DFT results

At the r2SCAN-L level, Mg2Sc3Hf (space group P4/mmm) shows a DOS within ~0.4 eV of EF of 1.082 states/eV per atom.

At the PBEsol level, Sr4PSbI2 (space group P2/m) (remark: doubtful) shows an average electron effective mass of 0.37 m₀.

At the mBJ level, CdZn5S3Se3 (space group R3) shows a calculated largest gap near EF of 2.680 eV and a calculated electronic gap between occupied and empty levels of 2.680 eV.

According to PBEsol, a thin (100)-oriented layer of TaSiP (film thickness ~8 Å, plane indexed on the ordered lattice, V replacing the outermost Ta atoms) has a total magnetic moment per atom of 0.06 μ_B/atom.

According to r2SCAN50, wurtzite-derived Mg2PN3 has a calculated largest gap near EF of 8.091 eV and a calculated electronic gap between occupied and empty levels of 8.091 eV. In the lab, it shows an optical gap of 5.0 eV (at an unstated temperature, by diffuse reflectance spectroscopy).

At the r2SCAN+rVV10 level, a neutral Ar interstitial in AlAsSe3 (space group C2/m) (30-atom cell, from the pure elements) (remark: doubtful: it includes the strain energy of another functional's geometry) shows a defect formation energy of 0.77 eV.

At the MS1 level, a neutral Mn-on-Ni antisite (Mn_Ni) (site 2 of 2) in MnNi3 (space group I4/mmm) (simulation box of 32 atoms) (remark: not the ground state) shows a maximum site-projected spin moment of 3.554 μ_B.

At the MS-B86bl level, a free-standing 2D crystal of PdSnSe4 shows a conduction band minimum below the vacuum level of 4.87 eV.

At the PBEsol level, the (110) surface of ZrPtCuAl (space group F-43m) (8.9 Å thick) shows a work function of 4.04 eV.

According to r²SCAN, the (110) surface of β-barium fluorozirconate (12.6 Å thick) has an ionization energy of 8.82 eV.

At the rev-vdW-DF2 level, SrIn2Bi (space group Pmmn) shows a DOS within ~0.2 eV of EF of 0.346 states/eV per atom.

According to r²SCAN, As incorporated on the Te sublattice (As_Te) in MgHgTe2 (space group C2/c) (substitution level 1/16) (remark: doubtful: the cells may differ in a second way, such as a distortion that only some of them made, so their differences needn't come from the stated change) has an average bond length at the dopant site (3 nearest neighbors) of 2.574 angstrom and a change in cell volume per atom of 2.209 %.

According to r²SCAN, the (110) surface of Cs2NaScH6 (space group Fm-3m) (6.3 Å film) has a calculated band-gap energy of 3.54 eV.

At the PBEsol level, Li12As2BiP (space group Imm2) (remark: doubtful: the gap is so narrow that the bands may be inverted) shows a harmonic mean of the directional hole effective masses of 0.386 m₀.

According to r2SCAN+D3(BJ), a free-standing 2D crystal of VTe4 (space group P4/nbm) (1-layer slab) has a cleavage energy of 0.36 J/m^2.

At the PBEsol level, La3YSi4 (space group Amm2) shows a DOS within ~0.4 eV of EF of 0.683 states/eV per atom, a shear modulus (VRH average) of 51.06 GPa, a Hill-averaged Young's modulus of 125.2 GPa, a largest normal-mode wavenumber at the simulation cell's Brillouin-zone center of 364.8 cm⁻¹, an energy of mixing ΔE_mix (reference states: LaSi and YSi, both in space group Cmcm) of 8.010 meV atom⁻¹ and a Poisson's ratio (Hill) of 0.226.